compound  space group  system  functional  remark  result  observed
Al1 In1 N4 Sc2  Cm, monoclinic  -  DFT-PBE  -  density 5.342 g/cm³; mean distance to the nearest neighbour 2.173 Å; lattice constant a 10.50 Å; lattice constant b 3.163 Å; lattice constant c 5.460 Å; β of the conventional cell 99.49 °  -
W2Nb2C3  I4/mmm  -  DFT-PBE  -  density of states within about 0.4 eV of the Fermi level 0.483 states/eV per atom  -
ordered Si0.5Ge0.5  P3m1, trigonal  (11-20) slab, film thickness: 4.0 Å, termination: H  DFT (LDA)  -  ionization potential 5.10 eV  -
Ga1 In3 S1 Se3  P3m1, trigonal  substitutional Cd impurity at the Ga site, 1 in every 4 substituted  PBE+D3(BJ)  doubtful: the moment doesn't fit the electron count, so bands are partly filled on this k-mesh  net spin moment of the cell 0.553 μB; largest spin moment on one atom 0.056 μB  -
Bi4 S1 Se1 Te4  C2/m, monoclinic  2D slab, 1-layer  HSE06@PBE  -  ionization potential 5.68 eV  -
pyrite-type ZnSe2  -  -  hybrid DFT (HSE06)  -  computed smallest direct gap 1.888 eV  -
C2 Hf1 Ta1  R-3m, rhombohedral  (11-20) slab, 9.6-Å-thick slab  DFT (r2SCAN)  doubtful: it includes the strain energy of another functional's geometry  surface energy 3.74 J/m²  -
ordered WSe1.25S0.75  Cm, monoclinic  substitutional Bi impurity at the Se site (site 3 of 5), 1 in every 10 substituted  r²SCAN+rVV10  doubtful: the moment doesn't fit the electron count, so bands are partly filled on this k-mesh  computed widest gap near the Fermi level 0.651 eV; computed gap between filled and empty levels 0.000 eV  -
ordered ZnS0.6Te0.4  C2, monoclinic  -  DFT-PBEsol  -  mean electron effective mass 0.12 electron masses  -
bcc Fe  Im-3m  -  DFT-PBE  -  density of states within about 0.2 eV of the Fermi level 0.944 states/eV per atom; mean Fermi velocity 4.140 10⁵ m/s; spin polarisation near the Fermi level 45.66 %; largest spin moment on one atom 2.115 μB  ordered moment = 2.2 μB (bcc, for Fe, 0 K, neutron diffraction)
Al1 Ga2 Sb3  Imm2, orthorhombic  (100) slab, 8.8-Å-thick slab  DFT (LDA)  doubtful: it includes the strain energy of another functional's geometry  surface energy 0.67 J/m²  -
Fe2CoNi  Pmmm  -  MACE-MPA-0 (machine-learned potential)  -  shear modulus (Hill average) 50.44 GPa; Young's modulus (Hill average) 135.8 GPa; Poisson's ratio (Hill average) 0.346; longitudinal speed of sound in a polycrystal 5.082 km/s; transverse speed of sound in a polycrystal 2.466 km/s; elastic Debye temperature 365.8 K  -
Al1 N4 Sc1 Y2  R-3m, rhombohedral  neutral Y-on-Sc antisite, supercell of 32 atoms  DFT (LDA)  -  mean outward shift of the defect site's first shell of neighbours 0.060 Å; largest shift of a host atom 0.061 Å  -
ordered Sn1.5Ge0.5C  P3m1, trigonal  (11-20) slab, 7.5-Å-thick slab  PET-OMAD-S (machine-learned potential)  -  surface energy 0.93 J/m²  -
ordered LiCl0.5Br0.5  P4/mmm, tetragonal  (110) slab, 16.0-Å-thick slab  PBE+D3(BJ)  -  computed smallest direct gap 5.554 eV  -
C1 Ge1 Si2  I-42d, tetragonal  (110) slab, 3.5-Å-thick slab  rev-vdW-DF2  -  electron affinity 4.39 eV  -
willemite-II Si3N4  -  substitutional O impurity at the N site, 1 in every 16 substituted  DFT-PBEsol  -  lattice constant a 6.474 Å; mean distance from the doped site to its 3 nearest neighbours 1.820 Å; change in volume per atom 0.766 %  -
FeB-type HfSi  -  neutral interstitial Si, Hf-rich environment, 32 atoms per supercell  PET-OMAD-S (machine-learned potential)  -  formation energy 5.82 eV  -
Ga4 In2 P3 Sb3  Pmm2, orthorhombic  substitutional Zn impurity at the Ga site (next to 4 Sb), 1 in every 8 substituted  DFT-PBEsol  -  lattice constant a 4.045 Å; lattice constant b 12.80 Å; lattice constant c 5.897 Å; mean distance from the doped site to its 4 nearest neighbours 2.561 Å; change in volume per atom -1.133 %  -
Ag2 Ba1 S2  P-3m1, trigonal  -  DFT-PBE  -  volume 24.5 Å³ per atom  volume = 23.97 Å³/atom (diffraction)
Cu3 In1 O2  R-3m, rhombohedral  (0001) slab, 9.8-Å-thick slab  DFT-PBE  -  ionization potential 4.48 eV  -
NaLiH8N6C6O8  P1, triclinic  -  hybrid DFT (HSE06)  -  computed band gap 6.05 eV  -
GeC  -  neutral Ge vacancy in a sheet, 32-atom cell  DFT (LDA)  -  work function 5.10 eV  -
hexagonal CdS  -  -  HSE06@PBE  -  computed smallest direct gap 1.969 eV  band gap = 2.45 eV (wurtzite, direct)
C1 Si3  R3m, rhombohedral  substitutional Sb impurity at the C site, 1 in every 7 substituted  DFT-PBE  -  density of states within about 0.4 eV of the Fermi level 0.192 states/eV per atom  -
Al1 Mo2 N4 W1  Cm, monoclinic  (010) slab, 6.2-Å-thick slab  PET-OMAD-S (machine-learned potential)  -  surface energy 1.43 J/m²  -
ZrMoN2  P3m1  Hf substituting for Zr, 1 in 9  DFT-PBEsol  -  density of states within about 0.4 eV of the Fermi level 0.521 states/eV per atom  -
Mo1 N2 Nb1  Pmm2, orthorhombic  -  DFT (LDA)  -  formation energy -1.18 eV per atom  -
Co1 Cs3 F6  Fm-3m, cubic  (110) slab, 10.2-Å-thick slab  DFT-PBE  not the ground state; doubtful: the run may have ended in a false, metastable or unconverged electronic or spin state  electron affinity 4.46 eV  -
Cl8 Mn1 Na6  Fm-3m, cubic  neutral Cl vacancy (5-fold site), supercell of 30 atoms  hybrid DFT (HSE06)  -  computed widest gap near the Fermi level 2.987 eV; computed gap between filled and empty levels 0.911 eV; net spin moment of the cell 9 μB; largest spin moment on one atom 4.555 μB  -
Pt1 S1 Se1  -  substitutional Bi impurity at the Se site in a sheet, 1 in every 12 substituted  DFT-PBE  doubtful: it includes the strain energy of another functional's geometry  substitution energy 1.22 eV  -
Co3 Ge2 Si1 Ti3  P3, trigonal  substitutional Ga impurity at the Ge site (next to 6 Co and 3 Ti), 1 in every 6 substituted  DFT-PBEsol  -  lattice constant a 6.020 Å; lattice constant c 3.745 Å; mean distance from the doped site to its 9 nearest neighbours 2.478 Å; change in volume per atom 0.146 %  -